Computed values

Na3VH6 (R-3); PBEsol; formation energy per atom: -0.1 eV atom⁻¹
H4NBr phase III, +1.5% uniaxial strain along [100]; rVV10; cell volume per atom: 11 Å³/atom; vs experiment: unstrained H4NBr (P4/nmm): volume 11.70 Å³/atom (diffraction)